Calculated properties

Formula; Symmetry; System; Functional; Remark; Result; measured
PbMg3S4; R3m; at 3 GPa; r2SCAN; doubtful; directional harmonic mean hole mass ⟨1/m_h*⟩⁻¹ 2.081 m0; -
PbSnS2; R3m; -; rev-vdW-DF2; -; directional harmonic mean hole mass ⟨1/m_h*⟩⁻¹ 0.358 m0; -
InAl2P2As; P3m1; +3.38% shear strain between [1-100] and [11-20]; LDA; -; theoretical E_gap 0.45 eV; -
Sr3ReH7; P63/mmc; -3% uniaxial strain along [0001]; PBEsol; -; "lattice parameter along the a axis 5.476 Å; cell parameter along the c axis 12.51 Å; density 4.663 g/cc; mean nearest-neighbour (NN) spacing 2.012 Å; shortest H–neighbor distance in the first coordination shell 1.790 Å; distance from H to its farthest first-shell neighbor 2.355 Å"; -
Mg2CdZnO4; Pm; +0.8% biaxial strain in the (001) plane; r2SCAN; -; volume per atom 12.9 Å³/atom; -
ordered ZnGe0.5Si0.5N2; Pc; -; PET-OMat-S (machine-learned potential); -; volume per atom 11.1 Å³/atom; -
CoAgCu2; C2/m; (001)-plane biaxial strain: +3%; PBE; -; volume per atom 13.6 Å³/atom; -
stannic oxide; P4_2/nmc; -; r²SCAN+SOC; -; volume per atom 11.4 Å³/atom; SnO2 (P42/mnm): volume 11.92 Å³/atom (diffraction)